Simulation summary

CuNaSe (P4/nmm, no. 129) by CHGNet 0.3.0 (machine-learned potential) → volume 19.2 Å3/atom; vs measured: volume = 19.11 Å³/atom (diffraction)
InGaPSb (P3m1), +1% biaxial strain in the (0001) plane, other dimensions held by DFT (PBE) → energy difference ΔE with respect to the unstrained lattice 1.837 meV atom⁻¹, direction-averaged in-plane stress σ_ip (positive for tension) 1.317 GPa
CrB-type AlHf (Cmcm, no. 63) by DFT (r2SCAN) → DOS within ~0.2 eV of E_F 0.503 states/eV per atom, mean carrier speed at the Fermi energy 5.372 10⁵ m/s, melting temperature T_m 1876 K; vs measured: melting point = 2073 K (congruent melting point from the assessed Al-Hf phase diagram)
SnPbBa2O6 (Fm-3m, no. 225) by DFT (r2SCAN) → softest optical mode frequency at q = 0 (negative if unstable) -103.9 cm^-1
cassiterite (SnO2), under biaxial strain of +2% in the (001) plane by DFT (PBE) → energy difference ΔE with respect to the unstrained lattice 7.338 meV atom⁻¹, direction-averaged in-plane stress σ_ip (positive for tension) 4.384 GPa
Ni2AgInSb (P3m1) by WC → DOS within ~0.2 eV of E_F 0.370 states/eV per atom
ordered Ga0.8Al0.2P (Imm2, no. 44), (010) biaxial strain, ε_∥ = -1.5%, ε_⊥ = 0 by DFT (PBE) → electron effective mass 0.39 m₀
vacancy-ordered double perovskite SnRb2Br6 (Fm-3m, no. 225), at 2 GPa by LAK → theoretical VBM–CBM gap 1.70 eV
AgLi2SbBr6 (Fm-3m, no. 225) by LAK (remark: doubtful: it includes the strain energy of another functional's geometry) → formation energy from the elements -0.93 eV/atom
chalcopyrite InGaP2 (I-42d), +1.5% biaxial strain in the (001) plane by DFT (PBEsol) → theoretical lowest direct band-gap energy E_dir 0.909 eV; vs measured: unstrained Ga0.5In0.5P (alloy, F-43m): band gap = 1.85 eV (direct)
Pb4S3Se (R-3m), -3% biaxial strain in the (0001) plane by PBE0 → theoretical VBM–CBM gap 0.63 eV
Ga4C (P-43m, no. 215), at 8 GPa by DFT (r2SCAN) → unit-cell parameter a 4.172 Å, density 6.653 g/cc, average nearest-neighbor distance 2.002 Å, d_min(Ga–first shell) 2.002 Å, longest Ga bond length in the first coordination shell 2.002 Å, volumetric strain -8.436 %
1T-PtSe2 (P-3m1) by PBE+D3(BJ) (remark: without LO-TO splitting) → highest phonon wavenumber at q = 0 (without LO–TO splitting) 216 cm^-1
Cu2Fe2AsSb (P4mm) by DFT (PBE) → volume 15.1 Å3/atom
WSnSe4 (Pmn21) by rev-vdW-DF2 → unit-cell parameter a 3.586 Å, b 6.924 Å, lattice parameter c 11.86 Å, density 6.974 g/cc, average nearest-neighbor distance 2.553 Å, d_min(Sn–first shell) 2.715 Å
ordered Ta0.5Nb0.5 (Cmmm, no. 65), under +1.5% shear between [010] and [001] by DFT (PBEsol) → average nearest-neighbor distance 2.835 Å, d_min(Ta–first shell) 2.835 Å, longest Ta bond length in the first coordination shell 2.841 Å
ordered Ge0.5Si0.5O2 (I4_1md, no. 109) by BLYP (remark: doubtful: it includes the strain energy of another functional's geometry) → formation energy from the elements -1.95 eV/atom
In2Co9La (P4/mbm, no. 127) by DFT (PBE) → unit-cell parameter a 8.334 Å, lattice parameter c 4.888 Å
CdZnSeTe (P3m1), +0.5% biaxial strain in the (0001) plane by WC → theoretical VBM–CBM gap 0.00 eV
Ge8SSe5Te2 (Pm, no. 6) by PBE0@PBE → theoretical lowest direct band-gap energy E_dir 1.442 eV
BiKTe2 (R-3m, no. 166), under biaxial strain of +0.8% in the (0001) plane by DFT (PBE) → electron effective mass 0.15 m₀
Al2YLaO6 (Imm2, no. 44) by r²SCAN+D3(BJ) (remark: doubtful: it includes the strain energy of another functional's geometry) → formation energy from the elements -3.66 eV/atom
Al4Co (I4/mmm, no. 139) by DFT (PBEsol) → density 3.872 g/cc, average nearest-neighbor distance 2.569 Å, unit-cell parameter a 2.754 Å, lattice parameter c 18.86 Å, mean Co-site bond distance (CN = 12) 2.548 Å
Mo2TaN3 (P-6m2, no. 187) by PET-OMat-S (machine-learned potential) → softest optical mode frequency at q = 0 (negative if unstable) 119.2 cm^-1
PbSn4 (I-4m2) by DFT (PBEsol) → formation energy from the elements 0.08 eV/atom
L12 SnMg3 by DFT (PBE) → softest optical mode frequency at q = 0 (negative if unstable) 123.0 cm^-1
ZrAu2 (I4/mmm) by SCAN → DOS within ~0.2 eV of E_F 0.485 states/eV per atom, mean carrier speed at the Fermi energy 2.923 10⁵ m/s
BiCdFeSr (I4/mmm, no. 139) by DFT (r2SCAN) → net magnetic moment μ 0.00 μB/atom
LaLi3 (P4/mmm, no. 123) by DFT (PBEsol) → theoretical VBM–CBM gap 0.00 eV
NiPt3Si4 (Pm, no. 6) by SevenNet-0 (machine-learned potential) → softest optical mode frequency at q = 0 (negative if unstable) 35.26 cm^-1
In2AlN3 (C2/m) by PET-OMat-S (machine-learned potential) → volume 11.7 Å3/atom
ordered AlAs0.5Sb0.5 (P4/mmm, no. 123), at 2 GPa by DFT (LDA) (remark: doubtful) → mean carrier speed at the Fermi energy 6.298 10⁵ m/s